Within DFT-PBEsol, Au4AgSb (Cmmm) is found to have a density of states within about 0.2 eV of the Fermi level of 0.298 states/eV per atom.
Within DFT-PBEsol, cubic Mn3Pt (Pm-3m, cubic) (120-degree spin ordering) is found to have a density of states within about 0.2 eV of the Fermi level of 0.559 states/eV per atom, a mean Fermi velocity of 3.194 10⁵ m/s and a largest spin moment on one atom of 2.484 μB. When Mn3Pt (Pm-3m) is measured, the ordered moment is 3 μB (for Mn, give or take 0.3, at 77 K, by neutron diffraction, on a powder).
tetragonal CrMg5Ni2O8 (P4/mmm, tetragonal) was studied in DFT (r2SCAN), where its elastic Debye temperature equals 740.0 K.
rhombohedral BaF6Re (R-3m, rhombohedral) was studied in DFT (r2SCAN), where its energy of formation equals -3.12 eV/atom.
monoclinic C2H3AgClN (P21/m, monoclinic) (under 3 GPa pressure) was studied in GLLB-SC, where its theoretical smallest direct gap equals 5.240 eV.
orthorhombic CuIrMo4TaW (Pmm2, orthorhombic) was studied in MACE-MPA-0 (machine-learned potential), where its energy of formation equals -0.03 eV/atom.
HfFeRhIn (F-43m) was studied in DFT (r2SCAN), where its bulk modulus equals 188 GPa.
tetragonal CaCoSn (P4/nmm, tetragonal) was studied in DFT (LDA), where its net moment equals 0.00 μB/atom.